DFT results

Al2Ga6Te3Se3S2 (space group Pm, #6) by HSE06@PBE → calculated smallest direct gap 1.603 eV
CaCH2O3Cl (space group C2/m, #12), (001) biaxial strain, ε = -1.5% by GGA-PBEsol (remark: doubtful) → directional harmonic mean hole mass ⟨1/mh*⟩⁻¹ 2.560 mₑ
FeOCl-type TiNBr, (001) biaxial strain, ε = -0.75% by LDA → elastic strain energy 1.540 meV per atom, average in-plane stress (σxx + σyy)/2 (tensile > 0) -1.961 GPa
wurtzite ZnS (space group P63mc), -1.2% biaxial strain in the (0001) plane by GGA-PBE → unit cell dimension a 3.800 Å, c 6.351 Å, crystal density 4.074 g/cm³, mean NN distance 2.342 Å, d_min(Zn–first shell) 2.342 Å, longest Zn–X distance (X = first-shell neighbor) 2.357 Å [observed: unstrained ZnS (wurtzite 2H, P63mc): density = 4.09 g/cm³ (X-ray density); unstrained ZnS (wurtzite, P63mc): a = 3.814, c = 6.257 Å]
B2 IrAl by LDA → Fermi velocity averaged over the Fermi surface 4.380 10⁵ m/s
Hf3Ni2Si3 (space group Cmcm, #63), (001) biaxial strain, ε = +0.5% by LDA → atomic volume 14.7 Å3/atom [observed: unstrained Hf3Ni2Si3 (Cmcm): volume = 15.35 Å³/atom (diffraction)]
LiLa2FeO6 (space group R-3, #148), (0001) biaxial strain, ε = +2.4% by CHGNet 0.3.0 (machine-learned potential) → atomic volume 12.1 Å3/atom
3C-AlN by PBE+D3(BJ) (remark: doubtful: it includes the strain energy of another functional's geometry) → ΔEf -1.46 eV/atom [observed: AlN (P63mc): formation enthalpy = -318 kJ/mol (298 K, Kubaschewski thermochemical tables)]
D019 V3Sn, pressure: 4 GPa by GGA-PBEsol → atomic volume 14.6 Å3/atom [observed: V3Sn (P63/mmc) at ambient pressure: volume = 15.99 Å³/atom (diffraction)]
MnGeO3 (space group R3c, #161), (0001) biaxial strain, ε = -3.6% by RPBE → largest atomic spin magnetic moment 4.370 μB [observed: unstrained MnGeO3 (orthorhombic, Pbca): ordered moment = 4.37 μB (for Mn, 1.1 K, Mn I site)]
Sb2SeTe2, atomically thin sheet, biaxial in-plane strain ε = +1% by SevenNet-l3i5 (machine-learned potential) → lowest Γ-point phonon frequency excluding acoustic modes (imaginary reported as negative) 31.56 cm⁻¹
Na2V4O9 (space group C2/m, #12) by r²SCAN → largest atomic spin magnetic moment 1.110 μB
WPb2 (space group P6222, #180) by GGA-PBEsol → ΔEf 1.00 eV/atom
NbW2CN2 (space group P-6m2, #187), (0001) biaxial strain, ε = -0.8% by GGA-PBEsol → lattice strain perpendicular to the (0001) planes 0.387 %
Cd2TeSe (space group Cm, #8), +3% strain along [010], no Poisson relaxation by vdW-DF-cx → conduction-band effective mass 0.06 mₑ
ScInAl2N4 (space group P3m1) by PET-OMAD-S (machine-learned potential) → ΔEf -1.10 eV/atom